## WNi (P4/mmm), +1.6% biaxial strain in the (001) plane, other dimensions held
DFT-r2SCAN results
min. optical phonon freq. at Γ (imag. as negative): 161.1 1/cm

## As1 Co2 S2 Sb1 (P2_1, #4), +1.6% biaxial strain in the (001) plane
DFT-PBE results
a: 5.807 Å
cell length b: 5.812 Å
unit-cell edge length c: 5.695 Å
D_calc: 6.544 g/cm^3
mean nearest-neighbour (NN) spacing: 2.352 Å
shortest As–neighbor distance in the first coordination shell: 2.398 Å

## Au1 Hf1 (Pm-3m, #221)
DFT-r2SCAN results
calculated energy gap: 0.00 eV

## Bi2 Se3, 2D slab
DFT-r2SCAN results
ionisation energy: 6.22 eV

## O6 Pb2 Ru1 Ta1 (Pmm2, #25)
rev-vdW-DF2 results
D_calc: 10.09 g/cm^3
mean nearest-neighbour (NN) spacing: 2.098 Å
a: 4.031 Å
cell length b: 8.019 Å
unit-cell edge length c: 4.035 Å
Ru-site bond length averaged over the 5 nearest neighbours: 2.023 Å

## cubic SrF2 (Fm-3m), +1% biaxial strain in the (110) plane
DFT-PBE results
E_strain: 1.166 meV per atom
avg. in-plane stress (+ = tension): 1.117 GPa

## ceria (CeO2), +3% uniaxial strain along [111]
DFT-PBE results
remark: without LO-TO splitting
highest optical phonon frequency at Γ: 413 1/cm
observed: unstrained CeO2 (cubic fluorite, Fm-3m): highest zone-centre phonon = 464 cm⁻¹ (ceramic, 300 K, Raman scattering)

## Ba2YNi4O8 (Cmmm)
DFT-PBE results
magnetic moment: 0.12 μB per atom

## Bi1 In2 S4 Sb1 (C2/m, #12)
DFT-PBEsol results
In-site bond length averaged over the 6 nearest neighbours: 2.982 Å

## Ge1 N4 Si2 (P2_1/m, #11), -1.6% uniaxial strain along [010]
HSE06@PBE results
calculated energy gap: 5.34 eV

## B2 In1 N3 (Cm, #8)
PBE+D3(BJ) results
density of states N(E) averaged over approximately E_F ± 0.4 eV: 0.157 states/eV per atom

## ordered Ge0.25Si0.75 (P3m1, #156), at 1.5 GPa
HSE03 results
calculated minimum direct energy gap: 1.125 eV

## Bi1 Ca2 Cu1 O4 (P4/mmm, #123)
DFT-PBE results
average volume per atom: 14.8 Å³ per atom

## Ag2 In1 O5 Sb1 (P4mm, #99)
DFT-r2SCAN results
average volume per atom: 14.4 Å³ per atom

## 27R-SiC (R3m)
HSE06+D4 results
calculated energy gap: 2.92 eV
observed: SiC (6H): band gap = 3.03 eV (indirect; same value listed for 0 K and room temperature)

## Co1 Fe2 Ni1 (Pmmm, #47), +2% biaxial strain in the (100) plane
DFT-PBEsol results
a: 2.446 Å
cell length b: 3.547 Å
unit-cell edge length c: 5.095 Å
D_calc: 8.614 g/cm^3
mean nearest-neighbour (NN) spacing: 2.446 Å
shortest Ni–neighbor distance in the first coordination shell: 2.446 Å

## Ge5 Ta3 (P4/mmm, #123)
PET-OMAD-S (machine-learned potential) results
heat of formation: 0.13 eV per atom

## ordered SnGeTe2.25S0.75 (P1, #1)
HSE06@PBE results
calculated minimum direct energy gap: 0.910 eV

## ordered GaP0.5As0.5 (Ima2, #46)
GFN1-xTB (tight binding) results
E − E(R3m ordering): -1.564 meV per atom

## Cu3 Pt2 (I4/mmm, #139)
SevenNet-0 (machine-learned potential) results
remark: doubtful: it relaxed to a cell whose proportions differ from the given one's by over 8%
isotropic shear modulus μ (Hill approximation): 54.87 GPa
polycrystalline Young's modulus (Hill): 150.6 GPa
elastic stiffness coefficient c11: 335.6 GPa
elastic stiffness coefficient c12: 89.76 GPa
elastic stiffness coefficient c13: 170.3 GPa
elastic stiffness coefficient c33: 239.8 GPa

## Ca1 Cl1 P1 Sr1 (P4/mmm, #123)
DFT-PBEsol results
heat of formation: -1.61 eV per atom

## ordered Nb0.5Ta0.5Si2 (F222, #22)
PBE+SOC results
remark: doubtful: it includes the strain energy of another functional's geometry
heat of formation: -0.46 eV per atom

## La1 Lu1 O3 (P3m1, #156), +1% biaxial strain in the (0001) plane
MACE-MPA-0 (machine-learned potential) results
average volume per atom: 14.7 Å³ per atom

## Mg6 O7 Zn1 (R-3m, #166)
WC results
calculated minimum direct energy gap: 3.579 eV

## ordered Ge0.2Si0.8 (R3m, #160), -1.5% uniaxial strain along [11-20]
DFT-PBEsol results
a: 3.869 Å
unit-cell edge length c: 47.48 Å
D_calc: 3.023 g/cm^3
mean nearest-neighbour (NN) spacing: 2.353 Å
shortest Si–neighbor distance in the first coordination shell: 2.346 Å
largest Si–ligand distance in the first coordination shell: 2.399 Å

## S2 Sn1, 2D slab
DFT-PBEsol results
EA: 5.20 eV

## Bi1 Ga1 In2 O6 (R3, #146)
DFT-PBE results
CBM effective mass: 0.54 mₑ

## Hf1 S1 Te1, 2D slab, +0.5% biaxial strain in its plane
MS2 results
remark: doubtful
density of states N(E) averaged over approximately E_F ± 0.2 eV: 0.160 states/eV per atom

## Au3 Cu5 Sb8 (P-3m1, #164), +2% biaxial strain in the (0001) plane
DFT-r2SCAN results
average volume per atom: 21.4 Å³ per atom

## Mg7 Se1 Te6 (R-3m, #166), -1.2% biaxial strain in the (0001) plane
DFT-PBE results
calculated energy gap: 0.36 eV

## ordered Sn0.2Ge0.4Si0.4 (R3m, #160), at 2 GPa
PET-OMat-S (machine-learned potential) results
average volume per atom: 24.0 Å³ per atom

## In2 O1 (Pn-3m, #224)
SevenNet-l3i5 (machine-learned potential) results
remark: without LO-TO splitting
highest optical phonon frequency at Γ: 232 1/cm